Formula	Space group	System	Theory	Remark	Magnetic moment per atom [μB/atom]	observed
tetragonal Co2Ni3Cu3	No. 99	biaxial ε∥ = -1%, (110) plane	PBEsol	doubtful	0.58	-
orthorhombic MnFeNi2	No. 47	-	PBE	-	1.87	-
CsCl-type CuZr	-	biaxial ε∥ = +3%, (111) plane	rSCAN	-	0.00	-
orthorhombic BaVO2S	No. 25	opposite spins on successive (010) layers	r2SCAN+rVV10	-	0.00	-
triclinic Rb4MnO3	No. 2	-	r2SCAN	-	0.00	-
CeLiBi	F-43m	-	PBEsol	-	0.42	-
tetragonal Y2ScTiO6	No. 87	-	PBE	-	0.08	-
cubic perovskite strontium cobaltite	No. 221	opposite spins on successive (001) layers	PBE	-	0.00	SrCoO3 (cubic perovskite, Pm-3m): saturation moment per atom 0.5 μB
hexagonal MoCo2	No. 194	with the lattice vectors of TaCo2	PBEsol	doubtful	0.72	-
cubic SrVO3	No. 221	biaxial ε∥ = -1.5%, (110) plane	PBE	doubtful	0.07	-
Fe3NO4F3	R3	-	PBE+U	-	0.00	-
orthorhombic GdPtIn4	No. 51	-	PBE+U	-	1.22	-
tetragonal Ba4MoCr3O12	No. 139	-	r2SCAN	-	0.10	-
bcc Fe	Im-3m	-	PBEsol	-	2.10	saturation moment per atom 2.2 μB (bcc)
olivine LMP	-	-	PBE	not the ground state	0.71	-
monoclinic VPtTe4	No. 10	-	r2SCAN+rVV10	-	0.30	-